DFT results

With DFT (PBEsol), we obtain for Ti2VPt [P4/mmm] a DOS within ~0.2 eV of E_F of 0.865 states/eV per atom, a mean carrier speed at the Fermi energy of 3.542 10⁵ m/s, a polycrystalline shear modulus in the Voigt-Reuss-Hill approximation of 67.82 GPa, a VRH Young's modulus of 181.0 GPa, an elastic stiffness coefficient c11 of 235.3 GPa and an elastic stiffness coefficient c12 of 166.2 GPa.
With DFT-LDA, we obtain for SnMoS4 [Cm] (+1.5% biaxial strain in the (100) plane) a V/N of 19.3 Å³ per atom.
With r2SCAN meta-GGA, we obtain for AuCuCl6 [R-3] a formation enthalpy of -0.37 eV per atom.
Calculations on K3SbTe4 [I-43m] with PET-OMat-S (machine-learned potential) yield a wavenumber of the lowest-lying optical phonon at the Brillouin zone centre (negative if imaginary) of 33.41 1/cm.
Calculations on VNi2Zn [P4/mmm] with MACE-MPA-0 (machine-learned potential) yield a wavenumber of the lowest-lying optical phonon at the Brillouin zone centre (negative if imaginary) of 120.5 1/cm.
With r2SCAN meta-GGA, we obtain for Mg4GaSn [P4/mmm] a V/N of 24.0 Å³ per atom.
With DFT-LDA, we obtain for Ag2HgPbTe4 [I-42m] a V/N of 32.9 Å³ per atom.
With r2SCAN+D4, we obtain for Cd3SeSTe [C222_1] a V/N of 29.3 Å³ per atom.
With DFT (PBEsol), we obtain for Cs2CaI3Cl [Immm] (remark: doubtful) a hole effective mass (harmonic mean over directions) of 1.419 mₑ.
With MACE-MPA-0 (machine-learned potential), we obtain for Mg3AlB8 [P6/mmm] a polycrystalline shear modulus in the Voigt-Reuss-Hill approximation of 109.1 GPa, a VRH Young's modulus of 273.5 GPa, an elastic stiffness coefficient c11 of 412.5 GPa, an elastic stiffness coefficient c12 of 107.5 GPa, an elastic stiffness coefficient c13 of 61.46 GPa and an elastic stiffness coefficient c33 of 384.9 GPa.
With DFT-LDA, we obtain for Ga4As3P [Cm] (remark: doubtful: it includes the strain energy of another functional's geometry) an enthalpy of mixing ΔH_mix from the P63mc end members GaAs and GaP of 5.960 meV/atom.
Calculations on orthorhombic YAlO3 (+2.4% axial strain along [100] at fixed cross-section) with r2SCAN+D3(BJ) yield a wavenumber of the lowest-lying optical phonon at the Brillouin zone centre (negative if imaginary) of 129.9 1/cm, a direction-averaged optical dielectric constant of 3.833 and an orientationally averaged refractive index in the long-wavelength limit of 1.958. In the lab, unstrained YAlO3 (Pnma) shows a refractive index of 1.95 (298 K, Ce-activated). In the lab, unstrained YAlO3 (orthorhombic distorted perovskite (Pbnm), Pnma) shows an electronic permittivity of 3.7 (single crystal, along c, 300 K, spectroscopic ellipsometry).
Calculations on Ga2Al3As5 [Cm] (-0.8% uniaxial strain along [100]) with SevenNet-0 (machine-learned potential) yield a V/N of 23.5 Å³ per atom.
With r2SCAN meta-GGA, we obtain for MgLaPt2P2 [P-3m1] (at the lattice parameters of MgLaNi2P2) (remark: without LO-TO splitting) a maximum zone-center phonon frequency (no LO-TO splitting) of 385 1/cm.
With r2SCAN meta-GGA, we obtain for YScSbAsO8 [I-4m2] (remark: doubtful) a hole effective mass (harmonic mean over directions) of 1.775 mₑ.
With HSE06 hybrid DFT, we obtain for Al5As3Bi2 [R3m] (on the lattice of Al5As3Sb2) a theoretical minimum vertical band gap of 0.702 eV.
Calculations on Mg2Hg4Se5S [Cm] with r2SCAN meta-GGA (remark: without LO-TO splitting) yield a maximum zone-center phonon frequency (no LO-TO splitting) of 340 1/cm.
With SCAN, we obtain for CsKS [R-3m] an electron effective mass m* of 0.37 mₑ.
With r2SCAN+rVV10+SOC, we obtain for Pb2AsI [R-3m] a formation enthalpy of -0.40 eV per atom.
With HSE06 hybrid DFT, we obtain for TiNbNi2Zn2 [P-3m1] a V/N of 13.5 Å³ per atom.
Calculations on SrMgGa2 [Fm-3m] with DFT (PBEsol) yield a V/N of 22.8 Å³ per atom.
Calculations on Ag8InSn3 [Imm2] with DFT (PBEsol) yield a formation enthalpy of -0.03 eV per atom.
With r2SCAN meta-GGA, we obtain for CsRbSn2O3 [R-3m] (at 3 gigapascals) a theoretical minimum vertical band gap of 1.112 eV.
With OFR2, we obtain for LuYO4 [Cm] a theoretical minimum vertical band gap of 3.702 eV.